Calculations on the (010) surface of Hf7Sn8GeO32 [Fmmm] with DFT-r2SCAN yield a surface formation energy of 1.2 J/m2.

Calculations on the (113) surface of TiMoB2 [Amm2] with DFT-r2SCAN yield a surface formation energy of 3.5 J/m2.

Calculations on Nb3O48P8S4Sc4Ta [P1] with r2SCANh yield a calculated minimum direct band gap of 3.99 eV, a calculated band gap including spin-orbit coupling of 3.98 eV, a mass density of 3.01 g/cm^3 and a decomposition energy ΔEd (compound minus competing phases) of 28 meV per atom.

With a fit to the RPA's screening (on r2SCAN's bands), we obtain for NaInSn2 [P212121] an inverse range of the dielectric screening of 1.08 Å⁻¹.

With DFT-r2SCAN, we obtain for LaO6TaTi [Pna2_1] a mass density of 6.81 g/cm^3, a decomposition energy ΔEd (compound minus competing phases) of -20 meV per atom and a cohesive energy (E_coh) of 7.19 eV per atom.

With DFT-HSE06, we obtain for NbO8Se2Y [Cmce] a calculated band gap of 3.8 eV.

Calculations on Co4Ga3Mn [Pmmm] with DFT-r2SCAN yield a magnetic moment per atom of 0.6 Bohr magnetons per atom.

With DFT-r2SCAN, we obtain for the (111) surface of β-brass (CuZn) [Pm-3m] a surface formation energy of 1.5 J/m2.

Calculations on O5SiV2 [P-1] with DFT-r2SCAN (remark: the magnetic order is undecided) yield a maximum magnetic moment on an individual atom of 1.47 Bohr magnetons, a μ0M of 0.00 T and an E(lowest non-FM order) − E(FM) of -33 meV per magnetic atom.

Calculations on Sr3Ga2O6 [P21] with r2SCAN+rVV10 yield a calculated band gap of 3.6 eV.

With DFT-HSE06, we obtain for cubic O3SnSr a magnetic moment per atom of 0.0 Bohr magnetons per atom.

Calculations on AuBa2Bi [Fm-3m] with DFT-HSE06 yield a calculated band gap of 0.8 eV.

Calculations on NiSbZr [Pnma] with DFT-r2SCAN yield a mass density of 8.45 g/cm^3, a decomposition energy ΔEd (compound minus competing phases) of 42 meV per atom, a cohesive energy (E_coh) of 4.98 eV per atom and a Fermi-level density of states of 0.48 per eV per atom.

Calculations on CN2Ti6(110) [P4_2/mnm] with DFT-r2SCAN yield a r2SCAN molecular adsorption energy of NH3 of -1.24 eV.

With DFT-PBEsol, we obtain for Au3Yb [Pmmn] an average volume per atom of 19 A^3/atom. Experiment gives it a volume of 18.70 Å³/atom (diffraction).

With r2SCAN+rVV10, we obtain for Br5KSn2 [I4/mcm] a mass density of 4.56 g/cm^3, a decomposition energy ΔEd (compound minus competing phases) of -15 meV per atom and a cohesive energy (E_coh) of 3.05 eV per atom.

Calculations on cubic antiperovskite BrNa3O with DFT-r2SCAN yield an average volume per atom of 19 A^3/atom.

With DD-RSH-CAM with spin-orbit coupling, we obtain for Ge3Mg2O8 [P4_332] an offset of the lowest direct gap above the band gap calculated with DD-RSH-CAM of 0.06 eV.

Calculations on the (221) surface of Ta3Al [Pm-3n] with r2SCAN+rVV10 yield a surface formation energy of 2.6 J/m2.

Calculations on AuSeTe [P2/c] with r2SCAN+rVV10 yield a shear modulus of elasticity of 25 GPa and a Young's modulus E of 63 GPa.

Calculations on perovskite CrNdO3 with DFT-r2SCAN (remark: 4f moments left out) yield a magnetic moment per atom of 0.0 Bohr magnetons per atom.

With RPBE, we obtain for the (110) surface of Cu5Au4 [I4/mmm] a RPBE adsorption energy of H of 0.29 eV, a ΔE_OH* (RPBE) of 0.79 eV and a ΔE_H* − ΔE_OH* from RPBE of -0.50 eV.

Calculations on beta-NaFeO2-type MgN2Sn with the study of doping limits (r2SCAN+rVV10, against HSE06's band edges) yield an n-type doping limit below the conduction band minimum of -0.54 eV, a Fermi-level limit for hole doping, measured upward from the top of the valence band of 1.18 eV and a lesser of the p-type doping limit above EV and the n-type doping limit below EC of -0.54 eV.

With DFT-r2SCAN, we obtain for sphalerite (SZn) an energy separation to the next conduction band at the CBM of 4.16 eV, a minimum energy spacing between the highest and second-highest valence bands near the band edge of 0.00 eV, a hole effective mass in the lightest direction of 0.76 m₀, a highest hole effective mass in any crystal direction of 0.76 m₀, an energy separation between the VBM and the opposite-spin valence band edge of 0.00 eV and a splitting between the top two valence bands at the VBM of 0.00 eV. Experiment gives SZn (F-43m) a hole mass of 0.59 m_e (zincblende, 300 K).

With DFT-HSE06, we obtain for Bi3O7W [C2] a calculated minimum direct band gap of 1.42 eV.

With r2SCAN (on a learned potential's structures, which DFT didn't relax again where its forces were small, with any size correction from that potential's own relaxations), we obtain for tetragonal BiOCl [P4/nmm] (ion: Cl, by: vacancy, directions: 1) a V_Cl hopping barrier E_mig for the easiest percolating pathway of 0.74 eV.

With r2SCAN+rVV10, we obtain for In4PSb3 [Pmm2] a shear modulus of elasticity of 24 GPa and a Young's modulus E of 63 GPa.

Calculations on CoKN [Pnma] (non-spin-polarized) with DFT-r2SCAN yield an enthalpy of formation of 0.0 eV per atom.

With r2SCAN+rVV10, we obtain for PbTe4Y2(001) [P2/m] (same facet, different termination) (remark: may be polar) a surface formation energy of 0.7 J/m2.

Calculations on K4CaI6 [R-3c] with r2SCAN+rVV10 yield an incompressibility of 14 GPa.

With the study of a defect (r2SCAN+rVV10, against HSE06's band edges), we obtain for Ge at the Te position (Ge_Te) in CdSeTe4Zn4 [Imm2] a defect formation energy at mid-gap under the most favorable growth conditions of 1.85 eV and a defect formation energy at mid-gap on the lowest-energy site under the most favorable growth conditions of 1.77 eV.

Calculations on the (120) surface of SrRuO3 [Pnma] with DFT-r2SCAN yield a surface formation energy of 1.5 J/m2.